First-principles data

## NbPt2 in Immm, orthorhombic, under uniaxial strain of +1% in the [010] direction
HISS results
lowest q = 0 optical phonon frequency ν_opt (minus sign if imaginary): 108.7 cm^-1

## MgLu3Y2 in P4/mmm, tetragonal
SevenNet-l3i5 (machine-learned potential) results
average volume per atom: 29.4 Å³ per atom

## In5AsSb4 in I-4m2, tetragonal
r2SCAN+D3(BJ)+SOC results
computed bandgap energy: 0.00 eV

## MgGeN2 in R-3m, rhombohedral, -2% equibiaxial strain in (10-10)
TASK results
computed smallest direct gap: 4.590 eV
lab value: MgGeN2 (Pna21): band gap = 4.28 eV (film, optical transmittance)

## CsSbF6 in Fm-3m, cubic
DFT-HSE06 results
computed bandgap energy: 8.02 eV

## KNa2Au3SbP in R3m
DFT-r2SCAN results
computed bandgap energy: 0.43 eV

## Rb3CrO3F3 in R3, rhombohedral
DFT-HSE06 results
remark: without LO-TO splitting
highest phonon wavenumber at q = 0 (without LO–TO splitting): 958 cm^-1

## Cu2InGaSe4 in I-4, tetragonal, under uniaxial strain of +2% in the [110] direction, other dimensions fixed
SevenNet-0 (machine-learned potential) results
remark: without LO-TO splitting
highest phonon wavenumber at q = 0 (without LO–TO splitting): 202 cm^-1

## BeZn2Se3 in P3m1, trigonal, lattice parameters set to BeZn2S3 values
DFT-PBEsol results
computed bandgap energy: 1.91 eV

## L12 VRh3, under uniaxial strain of -0.75% in the [111] direction
PBEsol+DMFT results
computed bandgap energy: 0.00 eV

## Hf2Ru in I4/mmm, tetragonal
LDA (VWN) results
computed bandgap energy: 0.00 eV

## ZrAlGa2 in P4/mmm, on the lattice of ZrZnGa2
DFT-r2SCAN results
computed bandgap energy: 0.00 eV

## AgLaPt in P4/nmm, tetragonal
DFT-PBEsol results
ab-plane ρ × λ: 16.12 10⁻¹⁶ Ω m²
ρ_0λ along c: 16.63 10⁻¹⁶ Ω m²
Poisson's ratio (Voigt–Reuss–Hill average): 0.331
aggregate compressional wave velocity V_P: 3.656 km s⁻¹
shear sound speed (polycrystalline): 1.838 km s⁻¹
Debye temperature from elastic wave velocities: 219.5 K

## In2S2Se in Imm2, orthorhombic
DFT (LDA) results
remark: doubtful: the gap is so narrow that the bands may be crossed or inverted
computed bandgap energy: 0.04 eV

## ZrTiP2O in C2/m, monoclinic
DFT-r2SCAN results
DOS within ~0.2 eV of E_F: 0.173 states/eV per atom

## ScIn2GaN4 in C2/m, monoclinic, -1.5% equibiaxial strain in (010)
DFT-PBEsol results
ε(0): 50.8

## K2MgH3F in Immm, orthorhombic
BLYP results
harmonic average of the effective mass of holes over crystal directions: 1.821 m0

## MgCd3Pt4In4 in P-43m, cubic
HISS results
computed bandgap energy: 0.00 eV

## PdNi2Sn in P4/mmm, tetragonal
AM05 results
formation energy: -0.24 eV/atom

## SrCaCd2 in Amm2
DFT (LDA) results
remark: doubtful: it relaxed to a cell whose proportions differ from the given one's by over 8%
average volume per atom: 28.4 Å³ per atom

## Li4OBr2 in I4/mmm
DFT-HSE06 results
average volume per atom: 15.0 Å³ per atom

## Li2ZnIn2Se4S in Cm
LMBJ results
harmonic average of the effective mass of holes over crystal directions: 0.625 m0

## HgIn2Te2Se2 in P2
PET-OMAD-S (machine-learned potential) results
Voigt–Reuss–Hill shear modulus: 14.48 GPa
Hill-averaged Young's modulus: 37.35 GPa
highest phonon frequency at q = 0 for the cell used in the calculation: 200.6 cm^-1
mixing enthalpy with respect to P-42m HgIn2Se4 and P-42m HgIn2Te4: 3.496 meV per atom
Poisson's ratio (Voigt–Reuss–Hill average): 0.290
aggregate compressional wave velocity V_P: 2.779 km s⁻¹

## Cd3Se2Te in P3m1, trigonal, +3% equibiaxial strain in (0001)
rSCAN results
average volume per atom: 32.0 Å³ per atom